1. Au2AgSn (P-6m2): PET-OMat-S (machine-learned potential) formation energy from the elements -0.1 eV atom⁻¹
2. ordered Sn0.75Ge0.25SSe (P3m1): PBE+D3(BJ) (remark: doubtful) hole conductivity effective mass (directional harmonic mean) 0.840 m_0
3. ordered Zr0.5Ti0.5Ge0.5Si1.5 (C2): DFT-PBEsol electronic density of states near the Fermi level (within about 0.4 eV) 0.362 states/eV per atom
4. MnFeGe4 (I422), (100) surface, 5.9 Å film: DFT-PBE (remark: doubtful) spin polarization near the Fermi level -35.73 %
5. thortveitite-type Cd2As2O7 (C2/m), (110) slab, 11.1-Å-thick slab: DFT-PBE average nearest-neighbour interatomic distance 1.818 Å, vertical distance between the film's topmost and bottommost nuclei 10.14 Å, separation of the closest pair of atoms 1.705 Å
6. Al4 As6 In3 P1 (Cm): DFT-PBE hole conductivity effective mass (directional harmonic mean) 0.144 m_0
7. W2MoGe6 (C222): DFT-PBEsol formation energy from the elements 0.0 eV atom⁻¹
8. Bi3 Ge2 Sb1 Te8 (Pm): DFT (LDA) electron band mass 0.12 m_0
9. ordered GaP0.25Sb0.75 (Amm2): PET-OMAD-S (machine-learned potential) bulk modulus B 54 GPa
10. ordered Cd0.5Hg0.25Zn0.25Te (I-4), Ga(Hg) defect, 1 out of 4: DFT-PBE substitutional energy 0.2 eV
11. Cu1 In4 Pd1 (I422): DFT (LDA) computed band-gap energy 0.0 eV
12. Ga5 In1 P6 (Cm), (010) slab, 17.5-Å-thick slab: DFT-PBEsol ionization potential (IP) 5.3 eV
13. B2 YCu, (110) slab, 12.1-Å-thick slab: DFT-PBEsol electron work function 3.3 eV
14. Ag2 Cl6 Re1 (R-3), two-dimensional crystal, 2 monolayers: DFT-r2SCAN highest spin magnetic moment among all atomic sites 2.457 μ_B
15. HfSn2S5Se (P3m1), Sb substituting for S (site 1 of 5), 5% Sb: PBE+D3(BJ) (remark: doubtful: the moment doesn't fit the electron count, so bands are partly filled on this k-mesh) total spin moment m_s of the cell 0.555 μ_B, highest spin magnetic moment among all atomic sites 0.104 μ_B
16. ordered Cd0.5Hg0.5Se0.5Te0.5 (R3m), (11-20) slab, 4.5-Å-thick slab: PBE+D3 electron affinity χ 3.6 eV
17. Al2 N1 P1, two-dimensional crystal: DFT-PBEsol a-axis length 3.486 Å, average nearest-neighbour interatomic distance 1.921 Å, vertical height h between the lowest and highest atoms 0.000 Å, mean separation ⟨d⟩ between nitrogen and its 3 closest neighbors 1.853 Å, mean separation ⟨d⟩ between phosphorus and its 3 closest neighbors 2.210 Å
18. KH2PO3Te (Cm): DFT-r2SCAN a-axis length 6.695 Å, unit-cell parameter b 6.445 Å, cell length c 6.441 Å
19. C1 N1 Ta4 (P-3m1), C(N)⁰ defect, 24-atom supercell, referenced to the pure elements: SCAN (remark: doubtful: it includes the strain energy of another functional's geometry) formation energy 0.5 eV
20. Cd1 Mg1 S3 Zn1 (P3m1): DFT-HSE06 computed largest gap near E_F 1.881 eV, computed energy of the lowest unoccupied state relative to the highest occupied state 1.881 eV
21. β-GaAlO3, (100) slab, 11.8-Å-thick slab: HSE06@PBE computed band-gap energy 5.1 eV [lab value: GaAlO3 (alloy, R-3c): band gap = 6.45 eV (film, XPS energy-loss onset)]
22. ordered AlP0.4As0.6 (R3m): DFT-PBEsol hole conductivity effective mass (directional harmonic mean) 0.310 m_0, Hill-averaged shear modulus G_H 41.82 GPa, Young's modulus E in the Hill approximation 106.4 GPa, C11 141.9 GPa, C12 50.23 GPa
23. Ge1 O4 Zr1 (Cmmm), (010) slab, 6.7-Å-thick slab: DFT-PBEsol surface formation energy 0.9 J/m^2
24. Ca6 Ge2 O1 S1 (Fm-3m): SevenNet-0 (machine-learned potential) Hill-averaged shear modulus G_H 23.50 GPa, Young's modulus E in the Hill approximation 60.10 GPa, largest normal-mode wavenumber at the simulation cell's Brillouin-zone center 342.8 cm⁻¹, Poisson's ratio (Hill) 0.279, longitudinal sound speed in the polycrystalline material 5.141 km s⁻¹, polycrystalline transverse sound velocity 2.847 km s⁻¹
25. Hf1 N8 Si5 (I-4), N(i)⁰ defect, 28-atom supercell: DFT-PBEsol greatest distance moved by any host atom 0.865 Å
26. S4 Sn1 Zr1 (P3m1), N(S) defect (site 3 of 8), 1 out of 24: PET-OMat-S+D3(BJ) (machine-learned potential) substitutional energy 2.8 eV
27. Bi1 I1 S1 (Pnma), (010) slab, 4.2-Å-thick slab: PW91 ionization potential (IP) 6.4 eV [lab value: Bi1 I1 S1 (Pnma): ionisation energy = 6.1 eV (approximate; BiOI contamination observed on sample surface)]
28. Ni1 Te4 V1 (P21/m), (010) slab, 7.2-Å-thick slab: DFT-PBEsol electron affinity χ 4.7 eV
29. B1 N1 (P-6m2), two-dimensional crystal, 3 monolayers: DFT (LDA) cleavage energy E_cl 0.2 J/m^2
30. Ge3 Ti5 (P63/mcm): optB88-vdW electronic density of states near the Fermi level (within about 0.4 eV) 0.765 states/eV per atom
31. R8 Ge, (10-10) slab, hydrogen-terminated film, 6.5 Å thick: DFT-r2SCAN (remark: doubtful: it includes the strain energy of another functional's geometry) surface energy referenced to the bulk and molecular H2 0.278 J/m^2
32. Al2 As3 Ga1 (Imm2), Li(i)⁰ defect, 30-atom supercell: DFT-PBEsol greatest distance moved by any host atom 0.059 Å